PBEsol predicts that orthorhombic Pd<sub>3</sub>S (space group Cmcm) has a formation energy from the elements of -0.27 eV/atom.
PBEsol+D3(BJ) gives trigonal AsTe<sub>2</sub> (space group P-3m1) (remark: doubtful: it includes the strain energy of another functional's geometry) a formation energy from the elements of 0.03 eV/atom.
r2SCAN gives monoclinic Ga<sub>2</sub>Cu<sub>2</sub>SeTe<sub>3</sub> (space group Cm) a formation energy from the elements of -0.37 eV/atom.
OFR2 predicts that hexagonal GaBa<sub>4</sub>Ge<sub>7</sub> (space group P-6m2) (remark: doubtful: it includes the strain energy of another functional's geometry) has a formation energy from the elements of -0.54 eV/atom.
MACE-MPA-0 (machine-learned potential) gives monoclinic In<sub>3</sub>AuCo<sub>2</sub>Ni<sub>4</sub> (space group Pm) a formation energy from the elements of 0.11 eV/atom.
MACE-MPA-0 (machine-learned potential) predicts that tetragonal NiRuCaSi<sub>2</sub> (space group I-4m2) has a formation energy from the elements of -0.70 eV/atom.
BEEF-vdW gives a freestanding sheet of monoclinic PtSSe (space group C2/m) (layer number N = 1) (remark: doubtful: it includes the strain energy of another functional's geometry) a formation energy from the elements of -0.28 eV/atom.
r2SCAN+rVV10 predicts that tetragonal Pt<sub>10</sub>Sc<sub>2</sub>SiGe (space group I4/mmm) has a formation energy from the elements of -0.94 eV/atom.
r2SCAN gives monoclinic AgPt<sub>5</sub>Mg<sub>6</sub> (space group P2/m) a formation energy from the elements of -0.79 eV/atom.
HSE06 gives pseudolyonsite (V<sub>2</sub>Cu<sub>3</sub>O<sub>8</sub>) (remark: not the ground state) a formation energy from the elements of -1.65 eV/atom.
r2SCAN gives monoclinic Al<sub>5</sub>As<sub>3</sub>PSb (space group Cm) a formation energy from the elements of -0.55 eV/atom.
MS0 gives cubic Al<sub>2</sub>NiPt (space group Fm-3m) (remark: doubtful: it includes the strain energy of another functional's geometry) a formation energy from the elements of -0.92 eV/atom.
r2SCAN+D3(BJ) predicts that a freestanding sheet of monoclinic Nb<sub>2</sub>NiS<sub>4</sub>Se<sub>2</sub> (space group C2/m) (layer number N = 1) has a formation energy from the elements of -0.87 eV/atom.
r2SCAN predicts that Mg4RhNi (space group I422) has a formation energy from the elements of -0.26 eV/atom.
r2SCAN gives monoclinic AgCd<sub>2</sub>Au<sub>7</sub> (space group Cm) a formation energy from the elements of -0.14 eV/atom.
r2SCAN+SOC gives tetragonal Ga<sub>2</sub>PdPtLa (space group P4/nmm) (remark: doubtful: it includes the strain energy of another functional's geometry) a formation energy from the elements of -1.00 eV/atom.
PET-MAD-S 1.6 (machine-learned potential) predicts that monoclinic Sc<sub>4</sub>SbTeSe<sub>2</sub> (space group P2/m) has a formation energy from the elements of -1.51 eV/atom.
HSE06+D3(BJ) predicts that a freestanding sheet of monoclinic W<sub>3</sub>NbS<sub>8</sub> (space group Pm) (layer number N = 1) (remark: doubtful: it includes the strain energy of another functional's geometry) has a formation energy from the elements of -0.91 eV/atom.
rVV10 gives a sheet of ZrSn2SSe5 (space group Cm) (1 layer) a formation energy from the elements of -0.55 eV/atom.
rVV10 gives Pd3In (space group P63/mmc) (remark: doubtful: it includes the strain energy of another functional's geometry) a formation energy from the elements of -0.38 eV/atom. Experimentally, Pd3In (I4/mmm) has a formation enthalpy of -212.6 kJ/mol (powder, 320 K, liquid-tin solution calorimetry).
r2SCAN gives monoclinic Pt<sub>3</sub>Fe<sub>2</sub>VTi<sub>6</sub>N<sub>3</sub> (space group C2/m) a formation energy from the elements of -1.10 eV/atom.
PET-OMAD-S (machine-learned potential) predicts that orthorhombic ordered MgS<sub>0.5</sub>Se<sub>0.5</sub> (space group Pmmn) has a formation energy from the elements of -1.37 eV/atom.
vdW-DF3-opt2 predicts that tetragonal In<sub>5</sub>ZnRh<sub>2</sub> (space group P4<sub>2</sub>/m) (remark: doubtful: it includes the strain energy of another functional's geometry) has a formation energy from the elements of -0.29 eV/atom.
PBEsol predicts that Mn2Al3Ga3 (space group C222) has a formation energy from the elements of -0.14 eV/atom.
r2SCAN+D3(BJ) predicts that Sn4GeS5Se5 (space group Cm) has a formation energy from the elements of -0.44 eV/atom.
PBEsol gives orthorhombic YLa<sub>2</sub>SbP (space group Pmc2<sub>1</sub>) a formation energy from the elements of -1.15 eV/atom.
PBEsol gives HfZrO4 (space group Pc) a formation energy from the elements of -3.61 eV/atom.
HSE06 gives rhombohedral CoBaF<sub>6</sub> (space group R-3m) a formation energy from the elements of -2.69 eV/atom.
PBEsol predicts that monoclinic SnBi<sub>2</sub>FeO<sub>6</sub> (space group P2<sub>1</sub>/c) has a formation energy from the elements of -1.29 eV/atom.
MACE-MPA-0 (machine-learned potential) predicts that tetragonal In<sub>4</sub>NiCoSc<sub>6</sub> (space group I4/mmm) has a formation energy from the elements of -0.44 eV/atom.
rev-vdW-DF2 gives tetragonal Ga<sub>2</sub>InTe<sub>4</sub> (space group I-42m) (remark: doubtful: it includes the strain energy of another functional's geometry) a formation energy from the elements of -0.21 eV/atom.
LDA predicts that tetragonal RuMnNbTi (space group P4mm) (remark: doubtful: it includes the strain energy of another functional's geometry) has a formation energy from the elements of -0.37 eV/atom.